DFT results

monoclinic Si2TaTi (space group P21/m, No. 11), m/n superlattice, m = 4, n = 4 by MACE-MPA-0 (machine-learned potential) -> bulk modulus 170 GPa
monoclinic AlCu2GaO4 (space group P2/c, No. 13), m/n superlattice, m = 2, n = 2 by HSE06 -> calculated band gap 2.95 eV [expt.: CuAl0.5Ga0.5O2 (alloy, R-3m): band gap 2.84 eV (optical absorption)]
rhombohedral As2Cu2GeSiTe2 (space group R3m, No. 160), m/n superlattice, m = 1, n = 1 by PET-OMat-S (machine-learned potential) -> elastic constant C44 23.05 GPa, Poisson's ratio (Hill average) 0.361, longitudinal speed of sound in a polycrystal 3.911 km/s, transverse speed of sound in a polycrystal 1.823 km/s, elastic Debye temperature 209.6 K
Ta2Pd5Ir5 (space group P2/m), 1 + 1 superlattice by PET-OMAD-S (machine-learned potential) -> shear modulus (Hill average) 130.9 GPa, Young's modulus (Hill average) 337.0 GPa, Poisson's ratio (Hill average) 0.287, longitudinal speed of sound in a polycrystal 5.001 km/s, transverse speed of sound in a polycrystal 2.733 km/s, elastic Debye temperature 370.9 K
tetragonal CLaNb2Si2 (space group P4/mmm, No. 123) by WC (remark: doubtful: it includes the strain energy of another functional's geometry) -> energy of formation -0.65 eV per atom
orthorhombic AlTa3 (space group Cmcm, No. 63) by PET-OMAD-S (machine-learned potential) -> energy of formation -0.13 eV per atom [expt.: AlTa3 (phase not stated): formation enthalpy -0.0964 eV/atom (298 K, Knudsen effusion mass spectrometry)]
hexagonal GeIr2SiTi2 (space group P-6m2, No. 187) by PBEsol+DMFT -> calculated band gap 0.00 eV
rhombohedral Au2Ta3W3 (space group R32, No. 155), m/n superlattice, m = 1, n = 1 by r²SCAN -> density 18.34 g/cm³, mean distance to the nearest neighbour 2.632 Å, lattice constant a 7.252 Å, lattice constant c 8.873 Å, mean distance from Ta to its 14 nearest neighbours 2.986 Å, mean distance from W to its 14 nearest neighbours 2.974 Å
hexagonal CuGaHf (space group P63/mmc, No. 194) by LDA -> volume 15.3 Å³ per atom
orthorhombic AgAsCuO2PTh2 (space group Pmm2, No. 25), m/n superlattice, m = 1, n = 1 by LDA -> density of states within about 0.4 eV of the Fermi level 0.050 states/eV per atom
monoclinic Ge2N4OSSi2 (space group Cm, No. 8), m/n superlattice, m = 2, n = 2 by HSE06 -> energy of formation -0.90 eV per atom
monoclinic Ag2AlO4Sc (space group P2/m, No. 10), m/n superlattice, m = 1, n = 1 by r²SCAN -> volume 12.4 Å³ per atom
gamma-TiAl (space group P4/mmm) by r²SCAN -> density of states within about 0.4 eV of the Fermi level 0.813 states/eV per atom, shear modulus (Hill average) 77.28 GPa, Young's modulus (Hill average) 191.2 GPa, elastic constant C11 211.5 GPa, elastic constant C12 64.14 GPa, elastic constant C13 88.92 GPa [expt.: TiAl (L1_0, P4/mmm): Young's modulus 173 GPa (298 K); TiAl (γ, P4/mmm): shear modulus 75.7 GPa (298 K)]
orthorhombic Co4NiPdZr4 (space group Pmmm, No. 47), m/n superlattice, m = 1, n = 1 by r2SCAN+rVV10 -> calculated band gap 0.00 eV
alpha-NbPd3 by WC -> density of states within about 0.4 eV of the Fermi level 0.512 states/eV per atom
monoclinic CdHg2S4Zn (space group Pm, No. 6), m/n superlattice, m = 2, n = 2 by HSE06 -> energy of formation -0.51 eV per atom